Simulation summary

compound & symmetry & system & functional & result & lab value \\
\hline
Ta$_{4}$HfC$_{5}$ & I4/mmm & - & DFT-r2SCAN & V/N 11.3 A^3/atom & - \\
Zr6AuIn & Fm-3m & - & DFT-r2SCAN & V/N 21.6 A^3/atom & - \\
PtCu$_{2}$Br$_{6}$ & R$\bar{3}$ & - & r2SCAN+rVV10 & V/N 25.0 A^3/atom & - \\
LuZn2Al2 & I4/mmm & - & DFT-r2SCAN & formation enthalpy -0.38 eV per atom & - \\
RbCsO$_{2}$ & P6$_{3}$/mmc & - & DFT-r2SCAN & V/N 23.5 A^3/atom & - \\
γ-GaSe & R3m & - & DFT-HSE06 & calculated VBM–CBM gap 1.85 eV & band gap = 2.1 eV (Photoluminescence) \\
SbBr$_{3}$ & P6$_{3}$/mmc & - & r2SCAN+D4 & net spin moment 0.00 μ_B/atom & - \\
SnInSbO$_{6}$ & P312 & - & DFT-r2SCAN & V/N 12.2 A^3/atom & - \\
γ-TeO$_{2}$ & P2$_{1}$2$_{1}$2$_{1}$ & - & r2SCAN+rVV10 & crystal density 5.56 g/cm3; formation energy with respect to competing phases 12 meV atom⁻¹ & TeO2 (tetragonal 422, P41212): density = 5990 kg/m³ \\
MoNbTi$_{6}$ & R$\bar{3}$m & - & DFT-r2SCAN & electron velocity at the Fermi level 2.45 10⁵ m/s & - \\
CdMgO$_{2}$ & Fd$\bar{3}$m & gap: HSE06, wavelength: 589, thickness: 500 & an independent-particle absorption spectrum (r2SCAN, shifted to HSE06's gap) & Abbe value 22.2 & - \\
SnTiRa$_{2}$O$_{6}$ & P6$_{3}$mc & - & DFT-r2SCAN & crystal density 7.94 g/cm3; formation energy with respect to competing phases 21 meV atom⁻¹; cohesive energy 5.60 eV per atom & - \\
SnPbNiSr & Cmcm & - & PET-MAD, harmonic (on a structure that the potential relaxed and DFT didn't) & lowest zone-center optical phonon frequency (MLIP, imaginary shown as negative) 17 cm^-1; highest Γ-point phonon frequency without LO-TO splitting (machine-learning potential) 197 cm^-1; lowest cell-doubling zone-boundary phonon frequency (MLIP, imaginary modes shown as negative) 14 cm^-1; largest imaginary phonon frequency from a machine-learning potential (given as negative, 0 if none) 0 cm^-1; phonon ω$_{max}$ (MLIP) 207 cm^-1; mean phonon frequency ⟨ω⟩ (MLIP) 109 cm^-1 & - \\
BePt$_{2}$Si$_{3}$ & P$\bar{4}$m2 & - & DFT-r2SCAN & net spin moment 0.00 μ_B/atom & - \\
TaNaO$_{3}$ & R$\bar{3}$ & gap: HSE06, wavelength: 589, thickness: 500 & r2SCAN with independent particles and HSE06's gap, at 589 nm & refractive index at 589 nm (for photon energies below the direct gap) 1.92; Δn at 589 nm (for hν < direct E$_{g}$) 0.147 & - \\
Hg$_{2}$CsCl$_{5}$ & P31m & - & r2SCAN+rVV10 & net spin moment 0.00 μ_B/atom & - \\